WVGeSi3 (Cm) was studied in PBEsol, where its volume equals 13.4 Å³/atom.

MnAs (P63/mmc) (initial structure: wurtzite) was studied in PET-OMat-S (machine-learned potential) (remark: not the ground state), where its volume equals 20.8 Å³/atom. Experimentally, MnAs (Pnma) has a volume of 16.73 Å³/atom (diffraction).

Within PET-OMAD-S (machine-learned potential), KW2O4 (Fd-3m) (at 3 gigapascals) is found to have a volume of 13.4 Å³/atom.

Within Stillinger-Weber (force field), CdTe (ε_[001] = +1.2%, uniaxial) is found to have a volume of 34.6 Å³/atom. Measurements on unstrained CdTe (F-43m) find a volume of 34.01 Å³/atom (diffraction).

Within SevenNet-0+D3(BJ) (machine-learned potential), BaSc2ZrO6 (P4/mmm) is found to have a volume of 13.0 Å³/atom.

Within PBEsol, Cu3S2Se (P-6m2) is found to have a volume of 17.3 Å³/atom.

Within MACE-MPA-0 (machine-learned potential), Mg3Si2GeSb6 (P31m) is found to have a volume of 32.2 Å³/atom.

Ni2InSb (Pmn21) (ε_[001] = -3%, uniaxial) was studied in RPBE, where its volume equals 17.3 Å³/atom.